Crystal; Symmetry; System; Functional; Result; observed
rhombohedral Ag3SnTe3; #148; -; r2SCAN+rVV10; formation energy -0.11 eV/atom; -
tetragonal CoGa2Zn; #136; temperature: 300; r2SCAN; "share of the heat-carrying phonons' scattering that is by four-phonon collisions at 300 K by the Boltzmann equation in r2SCAN 14.1 %; free path beyond which half of the heat is carried at 300 K by the Boltzmann equation in r2SCAN 29.3 nm"; -
sulvanite-type Cu3NbSe4; -; -; HSE06; calculated band gap 2.17 eV; band gap = 2.13 eV (optical)
tetragonal LaOsSi3; #107; -; r2SCAN; volume 18.4 Å³/atom; -